DFT results

N12-SX gives Cu3AuS2 (space group R32) a theoretical direct band gap of 2.237 eV.
LDA predicts that orthorhombic UGa (space group Cmmm) (input structure: Cmcm, No. 63) (remark: doubtful) has a cell volume per atom of 18.6 Å³ per atom. As measured, UGa (Cmcm) has a volume of 21.03 Å³/atom (diffraction).
r²SCAN predicts that L21 MnCo2Ge ((001) plane strained biaxially by -1.6%) has a DOS within ~0.2 eV of E_F of 0.312 states/eV per atom, a mean carrier speed at the Fermi energy of 5.427 10⁵ m/s, a spin polarization near the Fermi level of 80.69 %, a maximum site-projected spin moment of 3.233 Bohr magnetons, a ΔE vs. the undeformed cell of 5.496 meV/atom and a half-trace of the in-plane stress tensor (compression negative) of -4.640 GPa. As measured, unstrained MnCo2Ge (Fm-3m) has an ordered moment of 3.25 μB (for Mn, XMCD).
BLYP predicts that tetragonal Cs2SnCl4I2 (space group I4/mmm) has a formation enthalpy of -1.46 eV/atom.
HSE06 gives trigonal In5AlP4Bi2 (space group P3m1) (in the unit cell of In5AlP4Sb2) (remark: doubtful: the k-points may have missed a band edge, or a crossing of bands) a theoretical direct band gap of 0.155 eV.
WC predicts that tetragonal Sr2AgBi (space group P4/mmm) (P4/mmm configuration, 33% heteroatomic pairs) has a DOS within ~0.4 eV of E_F of 0.467 states/eV per atom.
HSE06 gives tetragonal AgAl2Se4 (space group P-42m) (in the unit cell of AgAl2Te4) a compression modulus of 11 GPa.
r²SCAN predicts that CdLa2MnO6 (space group R3) (R3 order with 71% unlike pairs) has a net magnetic moment μ of 0.30 μB/atom.
r²SCAN gives L12 Pt3In a DOS within ~0.2 eV of E_F of 0.722 states/eV per atom and a mean carrier speed at the Fermi energy of 4.178 10⁵ m/s.
LC-ωPBE gives trigonal Ge2SnS2Te (space group P3m1) a theoretical band gap of 3.61 eV.
r²SCAN gives tetragonal Mn2FeGe (space group P4/mmm) (remark: doubtful: it relaxed to a cell whose proportions differ from the given one's by over 8%) a net magnetic moment μ of 2.06 μB/atom.
SevenNet-l3i5 (machine-learned potential) predicts that orthorhombic TiNb2 (space group Cmcm) ((100) plane strained biaxially by +1%) has a ΔE vs. the undeformed cell of 1.181 meV/atom and a half-trace of the in-plane stress tensor (compression negative) of 1.046 GPa.
optB88-vdW gives cubic AuSnSb (space group F-43m) a mean carrier speed at the Fermi energy of 6.506 10⁵ m/s, a G_Hill of 7.84 GPa, a Young's modulus E in the Hill approximation of 22.57 GPa, an elastic stiffness coefficient c11 of 89.29 GPa, an elastic stiffness coefficient c12 of 48.86 GPa and an elastic stiffness coefficient c44 of 3.64 GPa.
SevenNet-l3i5 (machine-learned potential) gives orthorhombic Mn2IrCo2NiAl2 (space group Imma) a compression modulus of 188 GPa.
TASK predicts that SnZr3Se6Te2 (space group P3m1) (at 4.5 GPa) has a DOS within ~0.4 eV of E_F of 0.153 states/eV per atom.
SCAN gives W3CoNi4 (space group P4/mmm) (on the lattice of Fe3CoNi4) a DOS within ~0.2 eV of E_F of 0.751 states/eV per atom, a spin polarization near the Fermi level of -24.55 % and a maximum site-projected spin moment of 1.736 Bohr magnetons.
LDA predicts that CsMg4SbAs2 (space group P4/mmm) has a directional harmonic mean hole mass ⟨1/m_h*⟩⁻¹ of 0.392 m0, a G_Hill of 20.93 GPa, a Young's modulus E in the Hill approximation of 51.71 GPa, an elastic stiffness coefficient c11 of 79.40 GPa and an elastic stiffness coefficient c12 of 17.53 GPa.
PBEsol predicts that monoclinic Ce2Ru2Al2C (space group C2/m) (uniaxial strain ∥ [100]: -1.5%) has a unit cell dimension a of 10.61 Å, a lattice constant b of 4.272 Å, a lattice constant c of 7.053 Å, a mass per unit volume of 7.180 g cm⁻³, an average nearest-neighbor distance of 2.276 Å and a shortest Al–X distance (X in the first shell) of 2.459 Å.
SG4 gives C14H4Se12 (space group P-1) an effective mass of electrons of 2.46 m0.
SevenNet-l3i5 (machine-learned potential) predicts that cubic perovskite TlCaF3 has a cell volume per atom of 18.4 Å³ per atom.
HSE06 gives orthorhombic K2SI3Br3 (space group Fmm2) ((001) plane strained biaxially by +2.4%) a unit cell dimension a of 10.98 Å, a lattice constant b of 11.25 Å, a lattice constant c of 10.67 Å, a mass per unit volume of 3.681 g cm⁻³, an average nearest-neighbor distance of 2.853 Å and a shortest I–X distance (X in the first shell) of 2.649 Å.
PBEsol gives orthorhombic NiAuSn8 (space group C222) a formation enthalpy of -0.15 eV/atom.
HSEsol gives tetragonal HfRh4In2Si (space group P4/mmm) a theoretical band gap of 0.00 eV.
r²SCAN predicts that Li2RhGa (space group F-43m) (+2.4% biaxial strain in the (001) plane) has a cell volume per atom of 13.5 Å³ per atom. Experiment gives unstrained Li2RhGa (F-43m) a volume of 13.72 Å³/atom (diffraction).
SevenNet-0 (machine-learned potential) gives orthorhombic Hf2SnGeO8 (space group Pmmn) a compression modulus of 185 GPa.
SevenNet-l3i5 (machine-learned potential) predicts that tetragonal FeRu3 (space group I4/mmm) (remark: not the ground state) has a compression modulus of 274 GPa.
SCAN+rVV10 gives tetragonal Ni2CuIn (space group P4/mmm) (remark: doubtful) a mean carrier speed at the Fermi energy of 4.074 10⁵ m/s.
MACE-MPA-0 (machine-learned potential) predicts that hexagonal TaTi2C2 (space group P6_3/mmc) has a formation enthalpy of -0.67 eV/atom.
GAM predicts that CeCuHf2N4 (space group Cmcm) has a DOS within ~0.4 eV of E_F of 0.750 states/eV per atom, a spin polarization near the Fermi level of 82.77 % and a maximum site-projected spin moment of 0.716 Bohr magnetons.
r²SCAN predicts that tetragonal WRu2Ga (space group P4/mmm) has a theoretical band gap of 0.00 eV.
BEEF-vdW predicts that rhombohedral Ga5N2PSb2 (space group R3m) (at 10 GPa) has a DOS within ~0.2 eV of E_F of 0.273 states/eV per atom.
PET-OMAD-S (machine-learned potential) predicts that orthorhombic Ti5Ga3 (space group Cmmm) has a lowest Γ-point phonon frequency excluding acoustic modes (imaginary reported as negative) of -34.75 cm^-1.